monoclinic K4CuAgSbBi in Cm by GGA-PBEsol → V/N 33.1 Å³ per atom
triclinic C4H10Se in P1 by HSE06+D3(BJ) → V/N 9.5 Å³ per atom
orthorhombic In3Hf5 in Cmmm by PET-OMAD-S (machine-learned potential) → V/N 21.1 Å³ per atom
Mg3Pd4Ga2 in P-3m1, -1.2% biaxial strain in the (0001) plane by MACE-MPA-0 (machine-learned potential) → V/N 15.6 Å³ per atom
spinel In2CdO4 in Fd-3m, under 4 GPa by r²SCAN → V/N 13.7 Å³ per atom [experimental value: In2CdO4 (Fd-3m) at ambient pressure: volume = 13.75 Å³/atom (diffraction)]
monoclinic NbMn2S4 in C2/m by GGA-PBEsol → V/N 15.3 Å³ per atom
trigonal Ga2Mg2S5 in P-3m1, -1% equibiaxial strain in (0001) by HSE06+D3 → V/N 19.7 Å³ per atom
tetragonal CSe2 in P4_2/mnm by r²SCAN+rVV10 → V/N 29.9 Å³ per atom
orthorhombic Ga3PdSr2 in Fmmm by PET-MAD-S 1.6 (machine-learned potential) → V/N 25.2 Å³ per atom
Hf2Ir2CoNiAl2 in P-4m2, -2% uniaxial strain along [100] by r²SCAN → V/N 14.7 Å³ per atom
hexagonal AlAgZr in P-62m by HSE → V/N 18.7 Å³ per atom
triclinic C12H16NiO2S8 in P-1, under 4 GPa by DFT-LDA → V/N 9.6 Å³ per atom [experimental value: C12H16NiO2S8 (P-1) at ambient pressure: volume = 12.35 Å³/atom (150 K, diffraction)]
orthorhombic Ga2InBP4 in Imm2 by GFN1-xTB (tight binding) → V/N 20.7 Å³ per atom
hexagonal RuMnP in P-62m by HSE (remark: not the ground state) → V/N 13.4 Å³ per atom
rhombohedral V7Nb6 in R-3m by r²SCAN → V/N 15.7 Å³ per atom
BaRuN3 in Pmc21 by mBEEF → V/N 18.9 Å³ per atom
tetragonal ordered Mg0.4Hg0.6S in I-4m2 by PBEsol+D3(BJ) (remark: doubtful: it relaxed to a cell whose proportions differ from the given one's by over 8%) → V/N 23.2 Å³ per atom
hexagonal Al2BaO4 in P6_322 by MACE-MPA-0 (machine-learned potential) → V/N 15.5 Å³ per atom [experimental value: volume = 14.82 Å³/atom (diffraction)]
trigonal ordered In0.5Ga0.5P0.25Sb0.75 in P3m1 by SevenNet-0 (machine-learned potential) → V/N 30.8 Å³ per atom
V2CrMo in P4/mmm by GGA-PBEsol → V/N 13.0 Å³ per atom
monoclinic SnTiZrPb3O9 in Cm, -1% equibiaxial strain in (010) by GGA-PBEsol → V/N 13.4 Å³ per atom
triclinic InLi7 in P-1 by GGA-PBEsol → V/N 18.7 Å³ per atom
Hf5MoCu2 in I4/mmm by r²SCAN → V/N 18.5 Å³ per atom
tetragonal InZnPt2Mg2 in P-4m2 by r²SCAN → V/N 19.8 Å³ per atom
tetragonal Ru5MoSi4 in P4/mmm by HSE → V/N 12.6 Å³ per atom
orthorhombic Pt3Pd3V2 in Pmmm by HSE → V/N 14.6 Å³ per atom
orthorhombic Ga2IrO6 in Pnnm, ε_[100] = -1%, uniaxial by MACE-MPA-0 (machine-learned potential) → V/N 11.1 Å³ per atom
tetragonal AlCu4 in I4/m by MS-PBEl → V/N 11.9 Å³ per atom
rhombohedral Al2SbBi in R-3m by HSE → V/N 24.5 Å³ per atom
rhombohedral Pd3Rh2Fe2 in R3m by GGA-PBEsol → V/N 13.5 Å³ per atom
orthorhombic Al2CdO4 in Imma, +4.5% equibiaxial strain in (001) by r²SCAN → V/N 11.1 Å³ per atom
trigonal Bi2Se3 in P-3m1 by PBEsol+D3(BJ) → V/N 27.6 Å³ per atom [experimental value: Bi2Se3 (R-3m): volume = 28.38 Å³/atom (diffraction)]